First-principles data

With GGA-PBEsol, we obtain for La2FeMo3C4 in C222 a volume of 14.4 Å³ per atom.
With GGA-PBEsol, we obtain for CaO2 in C2/c (-1.5% biaxial strain in the (001) plane) a volume of 11.9 Å³ per atom.
Calculations on MgZn2Ga2O6 in R3m with optB88-vdW yield a volume of 11.6 Å³ per atom.
Calculations on Si2CGe in Pmn21 (+1.2% strain applied along the [010] axis) with GGA-PBEsol yield a volume of 14.6 Å³ per atom.
With r²SCAN, we obtain for CuBiO4 in I-4 a volume of 14.3 Å³ per atom.
With r²SCAN, we obtain for T2-MgAl2C2 a volume of 11.4 Å³ per atom. Experimentally, MgAl2C2 (P-3m1) has a volume of 11.49 Å³/atom (298 K, diffraction).
With HSE, we obtain for InAlO3 in R3c a volume of 10.2 Å³ per atom.
With GGA-PBEsol, we obtain for In2Ga4AsP3BiSb in C2 a volume of 25.3 Å³ per atom.
Calculations on Pt2MgGa in P4/mmm with LAK yield a volume of 15.5 Å³ per atom.
Calculations on Ba2Te2SeS in P1 with vdW-DF yield a volume of 39.5 Å³ per atom.
Calculations on SrMgSb in I4/mmm with GGA-PBEsol yield a volume of 28.8 Å³ per atom.
With r²SCAN, we obtain for Ga6PAs4Sb in P3m1 a volume of 23.3 Å³ per atom.
Calculations on ordered Mg0.75Zn0.25O in R-3m (+0.8% strain applied along the [1-100] axis) with r²SCAN yield a volume of 9.4 Å³ per atom.
With SevenNet-0+D3(BJ) (machine-learned potential), we obtain for beta-SeO2 in Pmc21 a volume of 14.7 Å³ per atom. Experimentally, SeO2 (P42/mbc) has a volume of 14.65 Å³/atom (173 K, diffraction).
With EAM (force field), we obtain for Ta2Co in I4/mcm (-1% (001) biaxial strain) a volume of 15.6 Å³ per atom. Experimentally, unstrained Ta2Co (I4/mcm) has a volume of 15.49 Å³/atom (diffraction).
With GGA-PBEsol, we obtain for ZrTaNb2N4 in P4mm a volume of 10.8 Å³ per atom.